[DFT-PBE] V4O7 (I-4): volume = 13.7 Å^3/atom; vs lab value: V4O7 (P-1): volume = 10.04 Å³/atom (diffraction)
[DFT-r2SCAN] LiMgTiRuO6 (No. 146): volume = 10.1 Å^3/atom
[DFT-r2SCAN] RhB (No. 225): volume = 10.4 Å^3/atom
[r2SCAN+rVV10] Rb2K2AuBi (P-6m2): volume = 38.7 Å^3/atom
[r2SCAN0] Na2LiAlF6 (No. 225): volume = 10.3 Å^3/atom; vs lab value: Na2LiAlF6 (P21/c): volume = 10.65 Å³/atom (diffraction)
[DFT-r2SCAN] Ba2TaO3(BO3) (No. 36): volume = 15.0 Å^3/atom
[r2SCAN+rVV10] Fr2CdSnPo4 (No. 70): volume = 46.4 Å^3/atom
[r2SCAN+U] Mn3F8 (P-1): volume = 12.6 Å^3/atom
[r2SCAN+rVV10] CsRa2Cl5 (No. 140): volume = 33.8 Å^3/atom
[DFT-r2SCAN] Nb3Zn4Al3 (Cmmm): volume = 15.4 Å^3/atom
[DFT-r2SCAN] URh2B4 (No. 71), NSP calculation: volume = 10.7 Å^3/atom
[DFT-r2SCAN] Yb2NiSi (No. 38): volume = 21.2 Å^3/atom